We ran HSE on AlTlO2 (space group Fd-3m) and found that its heat of formation is -2.12 eV/atom. We ran r2SCANh on YLiBr2Cl2 (space group I-4) and found that its heat of formation is -2.21 eV/atom. We ran r²SCAN on CaLi2Na2P2 (space group R-3m) and found that its heat of formation is -0.82 eV/atom. We ran r2SCAN+rVV10 on VMn2S3 (space group P6_3/mcm) and found that its heat of formation is -1.17 eV/atom. We ran r²SCAN on InTi5C4 (space group R-3m) and found that its heat of formation is -0.91 eV/atom. We ran GGA-PBEsol on Mn2Ti (space group P6_3/mmc) and found that its heat of formation is -0.27 eV/atom. As measured, it has a formation enthalpy of -86.75 kJ/mol (298 K, drop calorimetry). When InNi6Mn (space group P-6m2) is calculated with r²SCAN, the heat of formation is -0.08 eV/atom. We ran r2SCAN+rVV10 on Cr3KAs3 (space group P2_1/m) and found that its heat of formation is -0.29 eV/atom. When AgCs2Sb (space group Cmcm) is calculated with HSEsol, the heat of formation is -0.42 eV/atom. When La2SbO2 (space group I4/mmm) is calculated with GGA-PBE, the heat of formation is -2.70 eV/atom. We ran GGA-PBE on La4O4Se3 (space group Amm2) and found that its heat of formation is -2.85 eV/atom. When AuCsO2 (space group C2/c) is calculated with r2SCANh, the heat of formation is -0.85 eV/atom. When CsAlTiO4 (space group F-43m) is calculated with HSE, the heat of formation is -2.95 eV/atom. We ran HSE on RbLaW2O8 (rubidium lanthanum tungstate) (space group P4/nnc) and found that its heat of formation is -2.57 eV/atom. When FeClF (space group P4_2/mmc) is calculated with r2SCAN+U, the heat of formation is -1.89 eV/atom. We ran r2SCANh on Bi2SrO6 (space group P-31m) and found that its heat of formation is -1.45 eV/atom. We ran GGA-PBE on Fe3Sn2Sb (space group P6/mmm) and found that its heat of formation is 0.04 eV/atom. We ran r2SCAN+rVV10 on Sn5Bi2Te4Se4 (space group P-3m1) and found that its heat of formation is -0.36 eV/atom. We ran r2SCAN+rVV10 on MnZn3Te4 (space group P-43m) and found that its heat of formation is -0.53 eV/atom. We ran r²SCAN on Pb5Tl2Rh9Na4 (space group P6/mmm) (NM calculation) and found that its heat of formation is -0.06 eV/atom. We ran GGA-PBE on Ta4Al2O13 (space group C2/m) and found that its heat of formation is -2.88 eV/atom. We ran r²SCAN on La2CuGaO6 (space group R-3) and found that its heat of formation is -2.58 eV/atom. We ran r²SCAN on AgTi2Si (space group P4/mmm) and found that its heat of formation is -0.28 eV/atom. When pyrite-structured iron dioxide is calculated with r²SCAN, the heat of formation is -1.21 eV/atom. When Al2Pd2La (space group P4/nmm) is calculated with r²SCAN, the heat of formation is -0.89 eV/atom. We ran r2SCAN+rVV10 on GdNaBr4 (space group P-1) and found that its heat of formation is -1.99 eV/atom. We ran r²SCAN on cubic perovskite sodium trifluoroberyllate and found that its heat of formation is -3.15 eV/atom. When Li2MgC2O6 (space group R-3) is calculated with PBE0, the heat of formation is -2.02 eV/atom. We ran r²SCAN on CmHfTa3C5 (space group R3m) and found that its heat of formation is -0.71 eV/atom. We ran GGA-PBE on L21 Co2ScGe and found that its heat of formation is -0.45 eV/atom. When NdMnSi (space group P4/nmm) is calculated with r²SCAN, the heat of formation is -0.62 eV/atom. We ran r2SCAN+rVV10 on FeOCl (iron(III) oxychloride) (space group Pmn2_1) and found that its heat of formation is -1.41 eV/atom. Experiment gives FeOCl (Pmmn) a formation enthalpy of -414.2 kJ/mol (powder, 298 K, calorimetry).